Computed values

Calculations on Na2LaBiTe4 in C2/m with HSE06+D3 yield a formation enthalpy of -1.1 eV/atom. Calculations on Ra2TiTcO6 in Amm2 with r2SCAN+U yield a cell volume per atom of 14 A^3/atom. Calculations on Eu2Rh11H6 in P4/mmm with r2SCAN (remark: the magnetic order is undecided) yield a maximum local magnetic moment of 6.66 Bohr magnetons, a saturation magnetization of 0.63 T, an absolute DOS spin polarization at EF of 25 % and an energy gain of the FM state over the most stable alternative spin configuration of 2 meV per magnetic atom. With PBE, we obtain for cubic perovskite CsEuF3 a maximum local magnetic moment of 6.67 Bohr magnetons, a saturation magnetization of 0.72 T, an absolute DOS spin polarization at EF of 91 % and an energy gain of the FM state over the most stable alternative spin configuration of 2 meV per magnetic atom. With PBE, we obtain for CoHf2O5 in Cmcm a maximum local magnetic moment of 2.42 Bohr magnetons, a saturation magnetization of 0.00 T and an energy gain of the FM state over the most stable alternative spin configuration of -23 meV per magnetic atom. With DD-r2SCANH with spin-orbit coupling, we obtain for barium oxychloride in P6_3mc a theoretical electronic band gap of 7.6 eV. Calculations on Cs2P2S6 in Immm with HSE06 yield a theoretical electronic band gap of 2.9 eV. With r2SCAN+rVV10, we obtain for TlYSe2 in P63/mmc a cell volume per atom of 29 A^3/atom. Calculations on Mn2CrI4Br3 in R-3m with r2SCAN+rVV10 yield a theoretical electronic band gap of 0.2 eV. With PBE, we obtain for Li2Zn3S4 in P-43m a formation enthalpy of -1.0 eV/atom. With r2SCAN, we obtain for ScVNiB6 in Pmma a net spin moment of 0.0 μB per atom. Calculations on orthorhombic barium fluoride with G₀W₀@r2SCAN yield a minimum direct G0W0 band gap (r2SCAN starting point) of 10.93 eV and a minimum direct gap minus fundamental gap from G0W0 on top of r2SCAN of 0.00 eV. In the lab, BaF2 (Fm-3m) shows a smallest direct gap of 11.0 eV (far-UV reflectance).